We ran r2SCAN+rVV10 on Cu1 I1 (space group P-3m1, no. 164) and found that its mean atomic volume is 26 A^3/atom. In the lab, Cu1 I1 (F-43m) shows a volume of 29.08 Å³/atom (diffraction).

When As3 Rb1 Sn3 (space group Pnma, no. 62) is calculated with r2SCAN+rVV10, the mean atomic volume is 30 A^3/atom.

When B2 O12 Sr3 Ti3 (space group P-62m, no. 189) is calculated with r2SCAN, the mean atomic volume is 12 A^3/atom.

When CsGaSe2-mC16 (space group C2/c) is calculated with r2SCAN+rVV10, the mean atomic volume is 33 A^3/atom.

We ran HSE06 on Hf1 Mg1 N2 (space group I4$_1$/amd, no. 141) and found that its mean atomic volume is 11 A^3/atom.

When Cl1 Ge1 I1 (space group Pnma, no. 62) is calculated with r2SCAN+rVV10, the mean atomic volume is 30 A^3/atom.

When columbite CaNb$_2$O$_6$ is calculated with r2SCAN+rVV10, the mean atomic volume is 12 A^3/atom. Measurements on it find a volume of 12.41 Å³/atom (diffraction).

We ran r2SCAN on Ca1 N4 Nb2 Sc1 (space group P-3m1, no. 164) and found that its mean atomic volume is 11 A^3/atom.

We ran r2SCAN on CsNaH2S2 (space group I4/m) and found that its mean atomic volume is 23 A^3/atom.

We ran r2SCAN on P1 Re1 Si1 (space group I4mm, no. 107) and found that its mean atomic volume is 13 A^3/atom.

We ran r2SCAN on TaFe2 (space group I4/mmm) and found that its mean atomic volume is 14 A^3/atom.

We ran r2SCAN+rVV10 on Br6 Ge2 Ra1 (space group Cmmm, no. 65) and found that its mean atomic volume is 35 A^3/atom.